Calculated properties

1. scheelite-type lead tungsten oxide (I41/a): PBE0 ε(0) 31.1; vs experiment: static permittivity 21.4 (ceramic, microwave frequency)
2. Heusler Pd2TiIn: HSE06 average volume per atom 16.5 A^3/atom
3. CaMgSi (calcium magnesium silicide) (Pnma): rev-vdW-DF2 longitudinal velocity of sound 6.89 km/s, transverse speed of sound 4.29 km/s, Debye characteristic temperature 497 K
4. double perovskite Ca2InNbO6: BLYP average volume per atom 13.2 A^3/atom; vs experiment: volume 12.52 Å³/atom (diffraction)
5. Eu2ZnGe2OS6 (P-421m): rev-vdW-DF2 average volume per atom 22.2 A^3/atom
6. δ-diyttrium trisulfide: PBE average volume per atom 24.0 A^3/atom; vs experiment: volume 23.57 Å³/atom (293 K, diffraction)
7. BeBr2 (beryllium dibromide) (Ibam): RPBE (remark: it relaxed far from the starting structure) average volume per atom 42.5 A^3/atom; vs experiment: volume 26.77 Å³/atom (diffraction)
8. matlockite-type barium chlorofluoride: vdW-DF-cx longitudinal velocity of sound 4.02 km/s, transverse speed of sound 2.13 km/s, Debye characteristic temperature 250 K
9. HgCr2Se4 (mercury chromium selenide) (Fd-3m): optB88-vdW spin magnetic moment of Cr 2.86 Bohr magnetons; vs experiment: ordered moment 3 μB (for Cr, 2 K, saturation magnetization per Cr ion)
10. LiBa4Ga5Se12 (P-421c): HSE06 E_f -1.39 eV per atom
11. Heusler Mn2VGa (Fm-3m): r2SCAN spin magnetic moment of Mn 3.39 Bohr magnetons, spin magnetic moment of V 2.03 Bohr magnetons; vs experiment: ordered moment -1.28 μB (for Mn, 295 K, neutron diffraction at room temperature), ordered moment 0.7 μB (for V, with roughly 8% anti-site disorder, at 6 K, by neutron diffraction)
12. Li3NiCoMnO6 (C2): vdW-DF-cx spin magnetic moment of Ni 1.41 Bohr magnetons, spin magnetic moment of Mn 2.41 Bohr magnetons
13. trirutile cobalt(II) antimonate: HSEsol Debye characteristic temperature 592 K
14. Tl2Te3 (dithallium tritelluride) (Cc), geometry from r2SCAN plus rVV10 nonlocal correlation: B3LYP calculated VBM–CBM gap 1.14 eV; vs experiment: Tl2Te3 (C2/c): band gap 0.7 eV
15. alpha-manganous sulfate: PBE+U E_f -1.94 eV per atom; vs experiment: formation enthalpy -1063 kJ/mol (orthorhombic, 298 K)
16. BaLa2ZnO5 (I4/mcm): r2SCANh ε(0) 29.6; vs experiment: static permittivity 20.3 (ceramic, at microwave frequency)
17. TlCr5Se8 (C2/m): rVV10 calculated min. direct gap 0.68 eV
18. titanite-type CaSi2O5, r²SCAN-relaxed geometry: AFQMC, under hydrostatic pressure (remark: in a supercell of 16 atoms, carried to the infinite crystal by the RPA) K0 175 GPa; vs experiment: bulk modulus 178.2 GPa (titanite A2/a, isothermal, A2/a phase stable above about 0.2 GPa, K' fixed at 4, high-pressure X-ray diffraction)
19. LiSrAlF6 (P-31c): r2SCAN+D4 K0 67 GPa
20. 3C-carborundum (F-43m): r2SCANh Debye characteristic temperature 1203 K; vs experiment: Debye temperature 1200 K (3C)
21. CrAs (Pnma): r2SCAN+rVV10 spin magnetic moment of Cr 2.80 Bohr magnetons, spin magnetic moment of As 0.00 Bohr magnetons; vs experiment: ordered moment 1.7 μB (orthorhombic MnP-type, powder, for Cr, neutron diffraction)
22. NiO (nickelous oxide) (Fm-3m): PBE+U K0 181 GPa; vs experiment: bulk modulus 192 GPa (low-pressure distorted rock salt, powder, 295 K, synchrotron XRD in diamond anvil cell)
23. layered perovskite SRO214: PBEsol C33 257 GPa, C44 64.3 GPa, C66 59.5 GPa; vs experiment: C33 257.2 GPa (tetragonal layered perovskite, single crystal, 4 K, resonant ultrasound spectroscopy), C44 65.7 GPa (300 K, resonant ultrasound spectroscopy), C66 65.5 GPa (tetragonal layered perovskite, single crystal, 4 K, resonant ultrasound spectroscopy)
24. spinel manganous ferrite (Fd-3m): BEEF-vdW spin magnetic moment of Mn 3.40 Bohr magnetons, spin magnetic moment of Fe 3.71 Bohr magnetons; vs experiment: ordered moment 4.6 μB (spinel, for Mn, 4.2 K, tetrahedral A site, neutron diffraction), ordered moment 3.78 μB (spinel, for Fe, 300 K, octahedral B-site average, about 90% Fe, rest Mn, neutron diffraction)
25. Na2Ti2Sb2O (I4/mmm): PBE+D3 (remark: in its own antiferromagnetic order) magnetic moment per atom 0.00 μB per atom
26. rhombohedral cesium triiodogermanate, geometry from r2SCAN plus rVV10 nonlocal correlation: G0W0@r2SCAN calculated min. direct gap 1.44 eV; vs experiment: band gap 1.6 eV
27. Ba (elemental barium) (Im-3m): optB86b-vdW average volume per atom 58.6 A^3/atom; vs experiment: volume 63.44 Å³/atom (300 K, diffraction)
28. zvyagintsevite (Pd3Pb): vdW-DF-cx average volume per atom 16.6 A^3/atom; vs experiment: volume 16.16 Å³/atom (diffraction)
29. zircon-type ytterbium(III) phosphate: HSE06 calculated VBM–CBM gap 4.60 eV
30. gamma-Ni31Si12: revTPSS spin magnetic moment of Ni 0.00 Bohr magnetons
31. phenacite-type zinc orthogermanate: PBE E_f -1.55 eV per atom
32. BaGa2Ge2O8 (P21/c): r2SCAN+rVV10 ε(0) 7.1; vs experiment: static permittivity 7 (P21/a, ceramic, at ~13 GHz, 98% dense)